r2SCAN+rVV10 predicts that ordered In$_{0.5}$Al$_{0.5}$P [I-42d] has a cohesion energy of 3.91 eV/atom. rev-vdW-DF2 predicts that D022 VNi3 [I4/mmm] has a net magnetic moment μ of 0.00 μ_B/atom. GGA-PBE gives linnaeite (cobalt(II,III) sulfide) a local spin moment on Co of 0.00 μ_B. GGA-PBEsol gives K2NiF4-type Ba$_{2}$ZrS$_{4}$ a mean atomic volume of 27.0 Å³ per atom. B3LYP gives fluorite-type LuH2 [Fm-3m] a mean atomic volume of 10.8 Å³ per atom. Experimentally, it has a volume of 10.62 Å³/atom (diffraction). GGA-PBE gives Au1 Si3 Sr1 [I4mm] a mean atomic volume of 19.8 Å³ per atom. r2SCAN0 predicts that Cs4 Ge1 P4 Se12 [Pca2$_{1}$] has a computed band gap of 3.33 eV. Experimentally, Cs4 Ge1 P4 Se12 (orthorhombic) has a band gap of 2.0 eV. PBE+D3 predicts that normal spinel ZFO has a mean atomic volume of 10.8 Å³ per atom. Experiment gives ZnFe2O4 (Fd-3m) a volume of 10.74 Å³/atom (diffraction). revPBE gives Ba5 Nb4 O15 [P-3m1] an E$_{form}$ of -2.76 eV/atom. optB86b-vdW predicts that Mo2S3 [P21/m] has a local spin moment on Mo of 0.00 μ_B. LAK predicts that MnPSe3 [R-3] has a local spin moment on Mn of 4.46 μ_B. Measurements on it find an ordered moment of 3.6 μB (for Mn, 1.5 K, neutron powder diffraction). rVV10 predicts that diiron arsenide (Fe$_{2}$As) [P4/nmm] has a mean atomic volume of 13.3 Å³ per atom. When it is measured, the volume is 13.10 Å³/atom (diffraction). PBE0 predicts that columbite cobalt(II) niobate has a net magnetic moment μ of 0.33 μ_B/atom. r2SCANh predicts that dysprosium ferrite (DyFeO$_{3}$) [Pnma] has a unit-cell parameter a of 5.583 Å, a unit-cell edge length b of 7.580 Å and a cell parameter along the c axis of 5.254 Å. Measurements on it find a = 5.304, b = 5.598, c = 7.624 Å (orthorhombic perovskite, powder, 300 K, Pbnm setting, x-ray diffraction, on the paper's own axes). HSE06+D3 gives strontium dihydroxide (Sr(OH)$_{2}$) [Pnma] an E$_{form}$ of -1.97 eV/atom. As measured, it has a formation enthalpy of -959.4 kJ/mol (298 K). revPBE+D3 gives Pt1 Zr1 [Cmcm] a unit-cell parameter a of 3.349 Å, a unit-cell edge length b of 10.273 Å and a cell parameter along the c axis of 4.289 Å. r2SCAN+rVV10 predicts that rock-salt rubidium chloride has a unit-cell parameter a of 6.547 Å. When RbCl (Fm-3m) is measured, a = 6.58 Å (rock-salt, 298 K). rVV10 predicts that chalcopyrite cadmium tin diarsenide has a mean atomic volume of 29.9 Å³ per atom. revPBE+D3 predicts that fluorite-type strontium dichloride [Fm-3m] has a static relative permittivity of 7.9. When it is measured, the static permittivity is 9.19 (298 K). RPBE predicts that nickel monoxide (NiO) [Fm-3m] has a maximum phonon frequency at Γ with the non-analytical term correction of 416 cm-1 and a Γ-point LO phonon wavenumber of 416 cm-1. When it is measured, the zone-centre LO phonon is 580 cm⁻¹. r2SCAN0 predicts that hexagonal Laves phase YOs$_{2}$ has an E$_{form}$ of -0.30 eV/atom. When it is measured, the formation enthalpy is -74.4 kJ/mol, or -0.257 eV/atom (powder, direct synthesis calorimetry at 1473 K). LAK gives monoclinic zirconium oxide an isotropic shear modulus of 87.5 GPa, an orientation-averaged Young's modulus of 229 GPa, a ν (polycrystalline) of 0.309, a C$_{11}$ of 340 GPa, a C$_{12}$ of 156 GPa and a C$_{13}$ of 114 GPa. Measurements on it find a shear modulus of 97 GPa (monoclinic, polycrystal, extrapolated to zero porosity), a Young's modulus of 240 GPa (monoclinic, ceramic) and a Poisson's ratio of 0.3 (monoclinic, ceramic). SCAN predicts that diindium tritelluride (In$_{2}$Te$_{3}$) [Imm2] has an E$_{form}$ of -0.36 eV/atom. In experiments on In2Te3 (F-43m), the formation enthalpy is -47 kcal/mol (298 K). G0W0 from r2SCAN, plus r2SCAN's shift by spin-orbit coupling predicts that B9 Ba1 Li1 O15 [R-3c] (on the r2SCAN structure) has a computed smallest direct gap of 9.02 eV. SCAN predicts that chalcopyrite ZnSnP2 [I-42d] (remark: without LO-TO splitting) has a top zone-centre optical mode of 356 cm-1. r2SCAN+rVV10 predicts that γ-tungstic oxide has a unit-cell parameter a of 7.382 Å, a unit-cell edge length b of 7.351 Å, a cell parameter along the c axis of 10.428 Å and a crystallographic angle β of 133.49 deg. In experiments on it, a = 7.297, b = 7.528, c = 7.68 Å (monoclinic, powder, P21/n setting, XRD Rietveld refinement, on the paper's own axes). rVV10 gives CuAl2-type iron digermanide an E$_{form}$ of 0.01 eV/atom. G0W0 and the Wannier-Mott model, for the lowest exciton, which may be dark or indirect predicts that cubic perovskite cesium trichlorostannate (on the r2SCAN+rVV10 structure) (remark: with the binding by the Wannier–Mott model) has a computed optical energy gap of 1.84 eV. When CsSnCl3 (Pm-3m) is measured, the band gap is 2.83 eV (cubic perovskite, powder, 300 K, UV-visible diffuse reflectance). r2SCAN, at 300 K with vibrations gives orthorhombic lead hafnium oxide [Pbam] a mean atomic volume of 14.2 Å³ per atom. In experiments on it, the volume is 14.12 Å³/atom (diffraction). r2SCAN+D3 predicts that α-germanium has a longitudinal acoustic velocity (v$_{L}$) of 5.27 km/s, a transverse sound velocity v$_{t}$ of 3.24 km/s and a T$_{Debye}$ of 375 K. When it is measured, the longitudinal speed of sound is 5.5 km/s (single crystal), the transverse speed of sound is 3.1 km/s (293 K) and the Debye temperature is 362 K. B3LYP predicts that inverse spinel cobalt ferrite [Imma] has an isotropic shear modulus of 73.8 GPa, an orientation-averaged Young's modulus of 195 GPa and a ν (polycrystalline) of 0.322. Experimentally, CoFe2O4 (Fd-3m) has a Poisson's ratio of 0.307 (polycrystal, 95% dense, ultrasonic longitudinal and transverse speeds). BLYP predicts that K6 P5 S20 Yb3 [C2/c] has a unit-cell parameter a of 28.297 Å, a unit-cell edge length b of 13.205 Å, a cell parameter along the c axis of 26.458 Å and a crystallographic angle β of 118.59 deg.